Simulation summary

compound, symmetry, theory, orientation-averaged linear CTE (100 K) [ppm/°C], orientation-averaged linear CTE (200 K) [ppm/°C], orientation-averaged linear CTE (300 K) [ppm/°C], orientation-averaged linear CTE (400 K) [ppm/°C], orientation-averaged linear CTE (500 K) [ppm/°C], orientation-averaged linear CTE (700 K) [ppm/°C], observed
orthorhombic yttrium oxyfluoride, "Pnma, No. 62", DFT-r2SCAN, 3.3, 7.2, 8.9, 9.6, 10.0, 10.3, -
γ-dicalcium silicate, "Pnma, No. 62", DFT-r2SCAN, 2.8, 6.4, 8.0, 8.8, 9.3, 9.7, "Ca2SiO4 (P21/c): linear thermal expansion coefficient = 14.1 10⁻⁶/K (295 to 923 K, high-temperature powder X-ray diffraction at ambient pressure)"